First-principles data

Co2TeO6 (P21212) was studied in r²SCAN+U, where its largest atomic moment equals 3.02 μB, its magnetisation equals 0.00 T and its lead of parallel spins over the best other order equals -67 meV per magnetic atom. AuMnTe4 (P2/m) was studied in r²SCAN, where its largest atomic moment equals 4.11 μB, its magnetisation equals 0.27 T, its size of the spin polarisation at Fermi level equals 90 % and its lead of parallel spins over the best other order equals 24 meV per magnetic atom. CuBaF4 (Cmc21) was studied in r²SCAN+rVV10, where its largest atomic moment equals 0.74 μB, its magnetisation equals 0.00 T and its lead of parallel spins over the best other order equals -34 meV per magnetic atom. Within r²SCAN+U, SrMnIrO6 (P312) is found to have a largest atomic moment of 2.58 μB, a magnetisation of 0.00 T and a lead of parallel spins over the best other order of -115.8 meV per magnetic atom. Within r²SCAN, Ga7Cu2Mn11 (P4/mmm) (remark: the magnetic order is undecided) is found to have a largest atomic moment of 3.81 μB, a magnetisation of 0.15 T, a size of the spin polarisation at Fermi level of 15 % and a lead of parallel spins over the best other order of -52 meV per magnetic atom. Within r²SCAN+rVV10, SnGd2Br2 (P-3m1) is found to have a largest atomic moment of 7.08 μB, a magnetisation of 0.00 T, a size of the spin polarisation at Fermi level of 0.0 % and a lead of parallel spins over the best other order of -17 meV per magnetic atom. When MnBiO3 (monoclinic distorted perovskite, C2/c) is measured, the saturation moment per atom is 0.72 μB (ceramic, 5 K, magnetometry). When MnBiO3 (monoclinic perovskite, C2) is measured, the ordered moment is 3.2 μB (for Mn, 20 K, neutron powder diffraction). MnBiO3 (Cc) was studied in r²SCAN+U+rVV10, where its largest atomic moment equals 3.47 μB, its magnetisation equals 0.76 T, its size of the spin polarisation at Fermi level equals 100 % and its lead of parallel spins over the best other order equals 63.2 meV per magnetic atom. Measurements on FeBiO3 (R3c) find an ordered moment of 4.11 μB (rhombohedrally distorted perovskite, single crystal, for Fe). Measurements on FeBiO3 (R3c) find a saturation magnetisation of 0.01488 T (film, 298 K, weak ferromagnetism, maximum field 2387 kA/m). Within r²SCAN+U, R-phase FeBiO3 is found to have a largest atomic moment of 3.89 μB, a magnetisation of 0.00 T and a lead of parallel spins over the best other order of -210 meV per magnetic atom. Within r²SCAN, Co3ZnSn2 (P6/mmm) is found to have a largest atomic moment of 1.61 μB, a magnetisation of 0.51 T, a size of the spin polarisation at Fermi level of 63 % and a lead of parallel spins over the best other order of 5 meV per magnetic atom. Within PBE, Sn2Pd3RhGd2 (Pn-3m) is found to have a largest atomic moment of 6.96 μB, a magnetisation of 0.00 T, a size of the spin polarisation at Fermi level of 0.0 % and a lead of parallel spins over the best other order of -3 meV per magnetic atom. Within r²SCAN, PdHfF6 (R-3) is found to have a largest atomic moment of 1.47 μB, a magnetisation of 0.00 T and a lead of parallel spins over the best other order of -6 meV per magnetic atom. Mo2LiO4 (Imma) was studied in r²SCAN+U, where its largest atomic moment equals 1.68 μB, its magnetisation equals 0.00 T and its lead of parallel spins over the best other order equals -104 meV per magnetic atom.